DFT results

We ran HSE12 on InGa2NAs2 (Cm) and found that its computed band gap is 0.00 eV. We ran GW (G₀W₀@r²SCAN) on ScAl$_{5}$N$_{6}$ (P-4m2) (biaxial ε$_{∥}$ = +0.8%, (110) plane) and found that its computed band gap is 4.12 eV. When SrPd$_{2}$In (P6$_{3}$/mmc) (ε = +1% along [11-20], all other strain components zero) is calculated with HSE06, the computed band gap is 0.00 eV. We ran evGW0@r²SCAN on CuCd$_{2}$GaSe$_{4}$ (I-42m) (fixed CuHg$_{2}$GaSe$_{4}$ cell) and found that its computed band gap is 0.75 eV. We ran HSE06 on ZrMo (P4/nmm) and found that its computed band gap is 0.00 eV. We ran RS-DDH on HfPtSi (F-43m) and found that its computed band gap is 1.57 eV. When RbNa$_{2}$TeH (P4/mmm) is calculated with DD-r²SCANH, the computed band gap is 3.44 eV. When AgLiIn$_{2}$Se$_{4}$ (I-4) (fixed NaLiIn$_{2}$Se$_{4}$ cell) is calculated with r2SCAN, the computed band gap is 1.15 eV. When AlBN$_{2}$ (R3m) (-0.8% uniaxial deformation along [0001]) is calculated with r2SCAN, the computed band gap is 3.83 eV. We ran HSE06 on IrIn$_{2}$ (C2/m) ((001) biaxial strain, ε$_{∥}$ = +4.5%, ε$_{⊥}$ = 0) and found that its computed band gap is 0.00 eV. When In$_{2}$SeS (Cm) (ε = +2% along [010], all other strain components zero) is calculated with r²SCAN+D3(BJ) (remark: doubtful: two programs disagree under rev-vdW-DF2), the computed band gap is 1.50 eV. When GaAl2N2P (Cm) (+2.4% biaxial strain in the (100) plane, other dimensions held) is calculated with B3LYP, the computed band gap is 1.85 eV. When InAl$_{4}$PAs$_{4}$ (R3m) ((0001) biaxial strain, ε$_{∥}$ = +3%, ε$_{⊥}$ = 0) is calculated with GW (G₀W₀@r²SCAN), the computed band gap is 1.57 eV. We ran HSE06 on La3CoAl3Si2 (P-62m) and found that its computed band gap is 0.00 eV. Experiment gives PtO2 (P-3m1) a band gap of 1.8 eV (nanostructure, quoted from Jin et al.). We ran DD-r²SCANH on β-PtO$_{2}$ and found that its computed band gap is 1.12 eV. We ran BEEF-vdW on BaScGeF (P4/nmm) and found that its computed band gap is 0.66 eV. We ran MS1 on Ruddlesden-Popper Ba2SnO4 (I4/mmm) and found that its computed band gap is 3.20 eV. We ran PBEsol on GaAl$_{2}$P$_{3}$ (Imm2) and found that its computed band gap is 1.46 eV. When SnSe2 (P-3m1) is measured, the band gap is 1.02 eV. We ran rVV10 on SnSe2 (R-3m) and found that its computed band gap is 0.00 eV. When Hf$_{3}$In (Pm-3n) (at 6 GPa) is calculated with r2SCAN, the computed band gap is 0.00 eV. We ran HSE06 on Lu$_{2}$Se$_{3}$ (P2$_{1}$/m) and found that its computed band gap is 1.56 eV. We ran SG4 on PdPbF$_{6}$ (R-3) (biaxial ε$_{∥}$ = +1%, (0001) plane) and found that its computed band gap is 1.60 eV. When LaCuTe (P4/nmm) is calculated with r²SCAN+SOC, the computed band gap is 0.00 eV. We ran HSE06 on NiSn2Pb2 (Immm) and found that its computed band gap is 0.00 eV.